DFT results

CdCeCsSe3 (space group Cmcm, orthorhombic) | r2SCAN+D4 (remark: in its own antiferromagnetic order) | magnetic moment per atom 0.0 μB per atom
dodecacalcium hepta-aluminate (Ca12Al14O33) (space group I-4, tetragonal) | PBE0 | calculated E_g (direct) 3.97 eV; vs measured: Ca12Al14O33 (I-43d): band gap = 7.0 eV (stoichiometric insulating C12A7, approximate)
tetragonal pentamolybdenum trisilicide (space group I4/mcm, tetragonal) | DFT-LDA | unit-cell parameter a 9.555 angstrom | lattice parameter c 4.839 angstrom; vs measured: a = 9.648, c = 4.903 Å (tetragonal D8m (W5Si3 type), 300 K, powder XRD refinement)
chalcopyrite CdGeP2 (space group I-42d) | MS2 | formation energy from the elements -0.1 eV/atom; vs measured: formation enthalpy = -97.2 kJ/mol
calcium dicarbide (CaC2) (space group I4/mmm, tetragonal) | r2SCAN meta-GGA | formation energy from the elements -0.1 eV/atom; vs measured: formation enthalpy = -59.8 kJ/mol (C11, 298 K)
cadmium tetraphosphide (CdP4) (space group P2_1/c, monoclinic) | r2SCAN meta-GGA | unit-cell parameter a 5.290 angstrom | b lattice parameter 5.176 angstrom | lattice parameter c 7.662 angstrom | β angle 99.48 degrees; vs measured: a = 5.27, b = 5.19, c = 7.66 Å (X-ray diffraction, on the paper's own axes)
Nb4GaS8 (space group F-43m, cubic) | DFT-LDA | spin magnetic moment of Nb 0.00 μB
monoclinic dilithium carbonate | HSEsol | calculated E_g (direct) 7.35 eV; vs measured: optical gap = 7.5 eV (roughly, between 7.1 and 7.6 eV by the onset's assumed shape, at 295 K, by reflection electron energy loss spectroscopy)